Simulation summary

Task: estimate the LDA (VWN) result for SrSnS3 (space group R-3c).
Answer: harmonic average of the effective mass of holes over crystal directions 0.441 m0

Q: What does DFT (PBEsol) give for ordered HfPtZn$_{0.5}$Hg$_{0.5}$ (space group C2/m) ((001) plane strained biaxially by +1.6%, remaining dimensions unchanged)?
A: The density of states within about 0.2 eV of the Fermi energy is 0.398 states/eV per atom, the strain energy is 10.31 meV/atom and the ⟨σ$_∥$⟩ (tension positive) is 5.627 GPa.

Measurements on Au3CsS2 (P-3m1) find a volume of 28.11 Å³/atom (diffraction).
Q: What does SevenNet-0 (machine-learned potential) give for Au$_3$CsS$_2$ (space group P-3m1)?
A: The volume per atom is 32.8 Å³/atom.

Q: What does Hartree-Fock give for B2Al4AsSb5 (space group P3m1)?
A: The volume per atom is 25.3 Å³/atom.